DFT results

When NbVRe2B4 (space group Amm2) is calculated with DFT (PBEsol), the enthalpy of formation is -0.6 eV/atom.

We ran hybrid DFT (HSE06) on YbPtSb (space group F-43m) and found that its mean atomic volume is 24 Å^3/atom.

When Co2IrW (space group Amm2, No. 38) is calculated with MACE-MPA-0 (machine-learned potential), the shear modulus (VRH average) is 158.0 GPa, the Hill-averaged Young's modulus is 404.5 GPa, the Poisson's ratio (Voigt–Reuss–Hill average) is 0.280, the polycrystalline longitudinal sound velocity is 5.688 km/s, the shear sound speed (polycrystalline) is 3.142 km/s and the Debye temperature from elastic constants is 445.4 K.

When V2HfAs (space group Cmcm, No. 63) is calculated with DFT (PBEsol), the mean density of states in a window of roughly ±0.4 eV centred on EF is 0.643 states/eV per atom.

We ran OFR2 on Sn2Zr2S4Se3Te (space group P3m1, No. 156) (4 + 4 superlattice) and found that its mean density of states in a window of roughly ±0.4 eV centred on EF is 0.180 states/eV per atom.

We ran MACE-MPA-0 (machine-learned potential) on CuAgSc2 (space group Cmcm, No. 63) and found that its mean atomic volume is 19 Å^3/atom.

When NiCoSi2 (space group P21/m, No. 11) (1 + 1 superlattice) is calculated with DFT-LDA, the mean density of states in a window of roughly ±0.4 eV centred on EF is 0.367 states/eV per atom.

When Pt4La (space group I4/mmm, No. 139) is calculated with hybrid DFT (HSE06), the mean atomic volume is 19 Å^3/atom.

When K2BrCl (space group P4/mmm) (3 + 3 superlattice) is calculated with GW (G₀W₀@HSE06), the theoretical band gap is 7.6 eV.

When AlCdZnRh4Ti (space group P4/mmm, No. 123) (1 + 1 superlattice) is calculated with PET-MAD-S 1.6 (machine-learned potential), the shear modulus (VRH average) is 78.88 GPa, the Hill-averaged Young's modulus is 205.8 GPa, the C11 is 283.5 GPa, the C12 is 99.80 GPa, the C13 is 137.1 GPa and the C33 is 262.5 GPa.

We ran EAM (force field) on AgFeCo8 (space group P2/c, No. 13) (2 + 2 superlattice) and found that its shear modulus (VRH average) is 50.16 GPa, its Hill-averaged Young's modulus is 136.0 GPa, its Poisson's ratio (Voigt–Reuss–Hill average) is 0.355, its polycrystalline longitudinal sound velocity is 5.025 km/s, its shear sound speed (polycrystalline) is 2.381 km/s and its Debye temperature from elastic constants is 349.2 K.

We ran DFT (PBEsol) on CsKCAs2 (space group Cm) (1 + 1 superlattice) and found that its theoretical band gap is 1.3 eV.

When Sc2InAlN4 (space group Pm) is calculated with GAM (remark: doubtful), the orientationally averaged effective hole mass (harmonic average) is 1.365 mₑ.

When PbSnSb2O4Cl2 (space group Amm2, No. 38) is calculated with MACE-MPA-0 (machine-learned potential), the mean atomic volume is 20 Å^3/atom.

When Sn2Co4MnTi (space group P4/nmm, No. 129) (2 + 2 superlattice) is calculated with PBEsol+DMFT, the maximum long-time d-shell magnetic moment in the paramagnetic phase is 3.552 μ_B and the instantaneous d-shell moment (maximum over sites) is 3.703 μ_B.

We ran DFT (r2SCAN) on FePtMn2Co2Ni2 (space group Amm2) (1 + 1 superlattice) and found that its mean density of states in a window of roughly ±0.4 eV centred on EF is 0.732 states/eV per atom, its DOS spin polarization near EF is -45.94 % and its largest atomic spin magnetic moment is 3.520 μ_B.

When GaAu3Ca (space group I4mm, No. 107) is calculated with DFT (r2SCAN), the mean density of states in a window of roughly ±0.4 eV centred on EF is 0.369 states/eV per atom.

When SnSiO4 (space group I-4m2, No. 119) is calculated with DFT (PBEsol), the shear modulus (VRH average) is 70.99 GPa, the Hill-averaged Young's modulus is 189.1 GPa, the C11 is 294.1 GPa, the C12 is 117.3 GPa, the C13 is 145.7 GPa and the C33 is 282.4 GPa.

When Al2IrCo (space group P4/mmm, No. 123) (2 + 2 superlattice) is calculated with DFT (r2SCAN), the magnetic moment is 0.1 Bohr magnetons per atom.

When NbS2 (niobium(IV) sulfide) (space group P63/mmc, No. 194) is calculated with HSE06+D3(BJ), the enthalpy of formation is -1.3 eV/atom. When NbS2 (phase not stated) is measured, the formation enthalpy is -356 kJ/mol, or -1.23 eV/atom (298.15 K).

We ran DFT (r2SCAN) on InGaV2O8 (space group P2) (1 + 1 superlattice) and found that its mean nearest-neighbour (NN) distance of indium for a coordination number of 6 is 2.148 Å and its mean nearest-neighbour (NN) distance of gallium for a coordination number of 6 is 2.024 Å.

When GaAlIn2Zr4 (space group Cmmm, No. 65) (1 + 1 superlattice) is calculated with DFT (PBEsol), the enthalpy of formation is -0.4 eV/atom.

When CoRu2Sc3 (space group Cmmm, No. 65) is calculated with DFT (PBEsol), the lattice constant a is 4.437 Å, the cell length b is 13.28 Å, the c-axis lattice parameter is 3.146 Å, the mass density is 7.093 g/cm^3, the average nearest-neighbor distance is 2.700 Å and the mean nearest-neighbour (NN) distance of cobalt for a coordination number of 8 is 2.710 Å.

We ran rVV10 on a sheet of Mn2Ga2Se5 (remark: not the ground state; doubtful) and found that its DOS spin polarization near EF is -0.49 %.

We ran DFT (r2SCAN) on TbYCuInC (space group Pmmm) (3 + 3 superlattice) (remark: doubtful: it includes the strain energy of another functional's geometry) and found that its enthalpy of formation is -0.4 eV/atom.

When scheelite-type barium molybdate(VI) (space group I41/a, No. 88) is calculated with DFT (PBEsol), the mean atomic volume is 16 Å^3/atom. Experiment gives it a volume of 16.67 Å³/atom (298 K, diffraction).

We ran rigid-ion Morse (force field) on TiGeO4 (space group P-421m, No. 113) (2 + 2 superlattice) and found that its mean atomic volume is 10 Å^3/atom.

When PtIrCaSiGe (space group P21/m, No. 11) (2 + 2 superlattice) is calculated with r2SCAN+SOC, the theoretical band gap is 0.0 eV.

When PdCuHf2 (space group P21/m, No. 11) (2 + 2 superlattice) is calculated with hybrid DFT (HSE06), the enthalpy of formation is -0.5 eV/atom.

When GaHg2CuSe4 (space group I-42m, No. 121) is calculated with GAM, the enthalpy of formation is -0.2 eV/atom.

We ran DFT-LDA on CsCl-type ruthenium monosilicide and found that its mean density of states in a window of roughly ±0.4 eV centred on EF is 0.155 states/eV per atom.

When MnIr5 (space group Cmmm) is calculated with MACE-MPA-0 (machine-learned potential), the enthalpy of formation is -0.1 eV/atom.